First-principles data

At the evGW0@r2SCAN level, GaAs5Se6Te3 (space group P3m1) (+1.5% biaxial strain in the (0001) plane) shows a computed smallest direct gap of 0.609 eV. At the HSE06 level, YLaNa₂S₄ (space group P2/m, monoclinic) (using the Na₂LaYSe₄ cell parameters) shows a computed smallest direct gap of 3.604 eV. According to r2SCAN, BiLuBa₂O₆ (space group Fm3̄m, cubic) has a computed smallest direct gap of 2.357 eV. According to N12-SX, SnZnHf2O6 (space group R3) has a computed smallest direct gap of 4.503 eV and a median energy of the optical transitions of 8.812 eV. According to HSE06+D3, C₆H₄Br₂O₂Se (space group Pc, monoclinic) has a computed smallest direct gap of 4.178 eV. According to HSE06+D3, C14H16Cl2N2O6 (space group P-1) (at 0.5 GPa) has a computed smallest direct gap of 2.537 eV. According to HSE06, UCs₂O₄ (space group I4/mmm, tetragonal) has a computed smallest direct gap of 3.897 eV. At the HSEsol level, C₂H₈MgN₂O₄S₂ (space group P2₁/c, monoclinic) shows a computed smallest direct gap of 5.415 eV. At the GW (G₀W₀@PBEsol) level, beta-Li₃PO₄ (space group Pmn2₁, orthorhombic) ([100] axis strained uniaxially by -2%) shows a computed smallest direct gap of 9.042 eV. As measured, unstrained Li3PO4 (Pnma) has an optical gap of 8.37 eV (single crystal, 78 K, optical absorption edge at K = 100 cm-1). At the GW (G₀W₀@HSE06) level, SnInS₃ (space group C2/m, monoclinic) (using the InGeS₃ cell parameters) shows a computed smallest direct gap of 2.403 eV. At the PBEsol level, CuInBaS₃ (space group Cmcm, orthorhombic) shows a computed smallest direct gap of 0.478 eV. At the r2SCAN level, RbKCuAs (space group P21/m) shows a computed smallest direct gap of 1.359 eV.